## β-Ga₂O₃ (C2/m, #12), complex of Be replacing Ga and a H interstitial defect
HSE06 results
binding energy (positive if they attract) (Fermi level at the host's own trapped hole's level): 0.01 eV
binding energy (positive if they attract) (Fermi level at mid-gap): 0.97 eV
binding energy (positive if they attract) (Fermi level at the conduction band's bottom): 0.97 eV
binding energy (positive if they attract) (between neutral defects): 3.95 eV

## Cu2ZnSnSe4 (I-42m), Li on Zn's site
HSE06 results
transition level above valence band (0/-1): 0.05 eV
transition level below conduction band (0/-1): 0.56 eV

## BaAu₅ (101̄0) (P6/mmm, #191), outermost layer BaAu, subsurface Au and, on the other side, outermost layer Au, subsurface 2 Au
r2SCAN results
mean surface energy: 0.76 J/m²
mean tensile surface stress averaged over directions: 1.4 N/m

## Bi₁₄O₁₆(SeO₄)₅ (C2, #5), N replacing O, on the 4c site with fractional coordinates (0.19, 0.76, 0.95)
HSE06 results
transition level above valence band (+1/0): 1.05 eV
transition level below conduction band (+1/0): 2.81 eV
transition level above valence band (0/-1): 1.12 eV
transition level below conduction band (0/-1): 2.74 eV

## calcium ferrite-type SrSc₂O₄ (001), outermost layer O, subsurface SrO
r2SCAN results
outer atoms move out from slab middle (O): -0.17 Å

## BaHgSn (0001) (P6₃/mmc, #194), outermost layer a half-occupied layer of Ba, subsurface HgSn
r2SCAN results
surface energy: 0.66 J/m²

## ilmenite-type ZnGeO3 (R-3), Cl on O's site
r²SCAN with HSE06 band edges results
transition level above valence band (+1/0): 4.40 eV
transition level below conduction band (+1/0): 0.02 eV

## hexagonal BN, N antisite on the B site
HSE06 results
remark: further charges may be stable; The perfect crystal gains by a distortion that a defect or a carrier set off in another calculation, so it is probably unstable at 0 K, and these numbers are for the undistorted form
transition level above valence band (+2/+1): 0.16 eV
transition level below conduction band (+2/+1): 4.71 eV
transition level above valence band (+1/0): 1.90 eV
transition level below conduction band (+1/0): 2.97 eV

## YFe₀.₅Ti₀.₅O₃ (Pnma, #62), randomly mixed alloy
r²SCAN+U results
volume: 11.6 Å³ per atom

## chalcopyrite AgGaS₂ (I4̄2d, #122), Ga antisite on the Ag site
r²SCAN with HSE06 band edges results
remark: further charges may be stable
transition level above valence band (+2/0): 1.43 eV
transition level below conduction band (+2/0): 0.82 eV

## Rh7Bi4S4 (C2/m), (110) surface, ending in Rh over 2 S
r2SCAN results
work function: 4.71 eV

## SnGeO₃ (0001) (R3̄, #148), outermost layer Sn, subsurface 3 O
r²SCAN+rVV10 results
cleavage energy: 17.6 meV/Å²
tensile surface stress averaged over directions: 0.1 N/m

## Rb₂MnCl₄ (110) (I4/mmm, #139), outermost layer a half-occupied layer of Cl, subsurface Rb₂MnCl₂, from the bulk band edges
HSE06 results
electron affinity: 1.94 eV

## TiO2(B) (C2/m), Si on Ti's site, site 4i at 0.19 0 0.78
r²SCAN with HSE06 band edges results
unpaired electrons (charge +3): 1
unpaired electrons (charge +2): 0.00
unpaired electrons (charge 0): 0.00

## LiGe (I41/a), (101) surface, ending in Ge over 2 Li
r2SCAN results
work function: 4.10 eV

## Cu₃AsS₄ (I4̄2m, #121), neutral As-site vacancy, As-rich regime
r2SCAN results
unrelaxed formation energy: 2.88 eV
change of net moment: 0.0 μB

## LiCdI₃ (C2/m, #12)
HSE06 results
calculated layer band gap: 4.03 eV

## Hg₃CdTe₄ (P4̄3m, #215), neutral Te-site vacancy, Te-rich regime
r²SCAN+rVV10 results
remark: ends as Hg on Te's site beside a vacancy of Hg
formation energy: 1.54 eV

## V₂Ru₃Zn (001) (P4/mmm, #123), outermost layer Ru, subsurface V
r2SCAN results
work function: 4.10 eV

## Li₈PbO₆ (R3̄, #148), N replacing O, optimal growth conditions for forming the defect
r²SCAN with HSE06 band edges results
formation energy with Fermi level in mid gap: 4.81 eV

## Cu3Au-type Pt₃Pb
r2SCAN results
volume: 17.1 Å³ per atom
measured: volume = 16.71 Å³/atom (diffraction)

## CaF2 (Fm-3m), Na on Ca's site next to O on F's site
r2SCAN results
remark: the host may rearrange around Na_Ca–O_F(+1); the host may rearrange around Na_Ca–O_F(0)
transition level above valence band (+1/0): 0.80 eV

## BaRh2 (Fd-3m), (111) surface, ending in half a plane of Rh over Ba
r2SCAN results
surface energy: 0.80 J/m²

## MgHg4S5 (I-4m2), (001) surface, ending in half a plane of Hg over S, Hg, S, Hg, S and Mg, from the bulk band edges
r²SCAN+rVV10 results
electron affinity: 5.29 eV

## La₄Al₂O₉ (P2₁/c, #14), N replacing O, 4e site (0.06, 0.74, 0.88)
r²SCAN with HSE06 band edges results
transition level above valence band (+3/+2): 1.16 eV
transition level below conduction band (+3/+2): 4.55 eV
transition level above valence band (0/-1): 2.24 eV
transition level below conduction band (0/-1): 3.47 eV

## La₂MgIn₈ (100) (P4/mmm, #123), outermost layer 5 In, subsurface La₂MgIn₃
r2SCAN results
work function: 4.21 eV

## spinel ZnIn₂O₄ (111), outermost layer a half-occupied layer of In, subsurface Zn
r2SCAN results
outer atoms move out from slab middle (In): 0.02 Å

## Ag2NiRhO4 (P2/m), (11-1) surface, ending in 2 O over Ag2NiRh
r2SCAN results
moment within spheres of topmost atoms (Ni): 0.84 μB

## BaSr2O3 (Immm), Ba vacancy
HSE06 results
transition level above valence band (+1/-1): 0.28 eV
transition level below conduction band (+1/-1): 3.64 eV
transition level above valence band (-1/-2): 0.69 eV
transition level below conduction band (-1/-2): 3.24 eV

## BeO (P6₃mc, #186), interstitial H (Hᵢ) diffusion, wurtzite, charge state +1
HSE06 results
migration barrier (within the (0 0 1) plane): 0.77 eV

## hexagonal La₂O₃ (P3̄m1, #164), complex of Ge replacing La and a La-site vacancy
r2SCAN results
remark: some electrons of Ge_La–v_La(-6) may be the host's own; Ge_La–v_La(-6) may not be converged; Ge_La–v_La can rearrange into a lower defect; the host may rearrange around Ge_La–v_La(-6)
binding energy (positive if they attract) (Ge_La(-3) + v_La(-3) → Ge_La–v_La(-6)): -0.74 eV

## AgZn₂GaSe₄ (I4̄2m, #121)
r2SCAN results
volume: 23.8 Å³ per atom